{"compound": "GeBiSbTe4", "system": "neutral Ge vacancy defect (VGe) in a sheet, 28-atom supercell", "method": "DFT (PBEsol)", "remark": "doubtful", "net magnetic moment of the simulation cell (spin only) [μ_B]": 0.003}
{"compound": "molybdenum diarsenide", "space_group": "C2/m, #12", "system": "(1 0 0) slab, 7.9 Å slab", "measured": "bulk MoAs2 (C2/m): band gap 0 eV (a metal, no gap)", "method": "DFT (PBE)", "theoretical electronic band gap [eV]": 0.00}
{"compound": "GaAl3B2N6", "space_group": "Cm, #8", "method": "DFT (PBE)", "effective mass of electrons [m0]": 0.40}
{"compound": "elemental lithium", "space_group": "Cmcm, #63", "measured": "Li (Im-3m): volume 21.61 Å³/atom (293 K, diffraction)", "method": "PET-OMat-S (machine-learned potential)", "volume [Å³ per atom]": 20.1}
{"compound": "Ti4CoAlN2", "space_group": "P-6m2", "system": "(11-20) surface, 7.3 Å film", "method": "PET-OMat-S (machine-learned potential)", "surface energy σ [J m⁻²]": 2.04}
{"compound": "CsCl-type MgRh", "space_group": "Pm-3m", "system": "(110) surface, 13.1 Å film", "method": "PW91", "remark": "doubtful: it includes the strain energy of another functional's geometry", "surface energy σ [J m⁻²]": 1.50}
{"compound": "cobaltous iodide", "space_group": "P-3m1, #164", "system": "freestanding sheet, 1 monolayer", "method": "DFT-LDA", "work function φ [eV]": 4.83}
{"compound": "TaSiC2", "space_group": "P63mc, #186", "system": "Bi on the Si site (BiSi), substitution level 1/8", "method": "DFT (PBEsol)", "lattice parameter along the a axis [angstrom]": 3.225, "cell length c [angstrom]": 11.23, "mean distance between the dopant and its 4 nearest neighbours [angstrom]": 2.299, "volumetric strain based on volume per atom [%]": 3.951}
{"compound": "TiNbC2", "space_group": "R-3m", "system": "(10-10) surface, 4.5 Å film", "method": "DFT-LDA", "work function φ [eV]": 4.08}
{"compound": "InGa5P6", "space_group": "P3m1", "system": "Ge substituting for Ga (site 3 of 5), 1 in 15", "method": "r2SCAN meta-GGA", "theoretical largest gap near EF [eV]": 0.890, "theoretical HOMO-LUMO gap [eV]": 0.000}
{"compound": "Tl2PdCl4", "space_group": "P4/mmm, #123", "system": "Zn on the Tl site (ZnTl), substitution level 1/8", "method": "PET-OMAD-S (machine-learned potential)", "substitution energy [eV]": 0.68}
{"compound": "In3GaN3As", "space_group": "P3m1", "system": "(11-20) surface, 5.4 Å film", "method": "HSE06 hybrid DFT", "valence band maximum below the vacuum level [eV]": 5.06}